Simulation summary

Measurements on Li3PO4 (Pnma) find an optical gap of 8.37 eV (single crystal, 78 K, optical absorption edge at K = 100 cm-1). β-trilithium phosphate [Pmn2_1, no. 31] was studied in G0W0 with the Bethe-Salpeter equation (from r2SCAN) (remark: estimated for the indirect exciton, with the direct one at 8.73 eV), where its calculated optical gap by G0W0 and the Bethe-Salpeter equation equals 8.61 eV. Within G0W0 with the Bethe-Salpeter equation (from r2SCAN), cubic perovskite KMgBr3 (remark: estimated for the indirect exciton, with the direct one at 5.84 eV) is found to have a calculated optical gap by G0W0 and the Bethe-Salpeter equation of 5.37 eV. Within G0W0 with the Bethe-Salpeter equation (from r2SCAN), NaGeCl3 [R3c, no. 161] is found to have a calculated optical gap by G0W0 and the Bethe-Salpeter equation of 4.89 eV, an energy of the lowest direct exciton by G0W0 and the Bethe-Salpeter equation of 4.93 eV and a calculated binding energy of the exciton that the optical gap counts of 0.95 eV. Within G0W0 with the Bethe-Salpeter equation (from r2SCAN), sodium lanthanum oxide [I4_1/amd, no. 141] is found to have a calculated optical gap by G0W0 and the Bethe-Salpeter equation of 4.83 eV, an energy of the lowest direct exciton by G0W0 and the Bethe-Salpeter equation of 4.83 eV and a calculated binding energy of the exciton that the optical gap counts of 0.36 eV. Li2SrMg(PO4)2 [P-3, no. 147] was studied in G0W0 with the Bethe-Salpeter equation (from r2SCAN), where its calculated optical gap by G0W0 and the Bethe-Salpeter equation equals 8.55 eV, its energy of the lowest direct exciton by G0W0 and the Bethe-Salpeter equation equals 8.57 eV and its calculated binding energy of the exciton that the optical gap counts equals 0.90 eV. Within G0W0 with the Wannier-Mott model (from r2SCAN), CdInAsS [R3m, no. 160] (remark: with the Wannier-Mott model standing in for that equation) is found to have a calculated optical gap by G0W0 and the Bethe-Salpeter equation of 0.95 eV. Within G0W0 with the Bethe-Salpeter equation (from r2SCAN), CsNaSe [P4/nmm] (remark: estimated for the indirect exciton, with the direct one at 3.85 eV) is found to have a calculated optical gap by G0W0 and the Bethe-Salpeter equation of 3.74 eV. Experimentally, CsSnCl3 (phase not stated) has an optical gap of 2.88 eV (optical transmission). cesium tin trichloride [R3m, no. 160] was studied in G0W0 with the Wannier-Mott model (from r2SCAN) (remark: with the Wannier-Mott model standing in for that equation), where its calculated optical gap by G0W0 and the Bethe-Salpeter equation equals 2.37 eV. Within G0W0 with the Bethe-Salpeter equation (from r2SCAN), potassium tetraperoxotantalate [I-42m, no. 121] (remark: estimated for the indirect exciton, with the direct one at 4.01 eV) is found to have a calculated optical gap by G0W0 and the Bethe-Salpeter equation of 3.84 eV. Measurements on RbCl (Fm-3m) find a band gap of 8.3 eV. CsCl-type rubidium chloride was studied in G0W0 with the Bethe-Salpeter equation (from r2SCAN), where its calculated optical gap by G0W0 and the Bethe-Salpeter equation equals 7.53 eV, its energy of the lowest direct exciton by G0W0 and the Bethe-Salpeter equation equals 7.62 eV and its calculated binding energy of the exciton that the optical gap counts equals 0.79 eV. Within G0W0 with the Bethe-Salpeter equation (from r2SCAN), Al2GeO4(OH)2 [C2/c] is found to have a calculated optical gap by G0W0 and the Bethe-Salpeter equation of 6.98 eV, an energy of the lowest direct exciton by G0W0 and the Bethe-Salpeter equation of 6.98 eV and a calculated binding energy of the exciton that the optical gap counts of 0.85 eV. Within G0W0 with the Bethe-Salpeter equation (from r2SCAN), KHSO5·H2O [C2/c, no. 15] is found to have a calculated optical gap by G0W0 and the Bethe-Salpeter equation of 5.71 eV, an energy of the lowest direct exciton by G0W0 and the Bethe-Salpeter equation of 5.71 eV and a calculated binding energy of the exciton that the optical gap counts of 3.83 eV.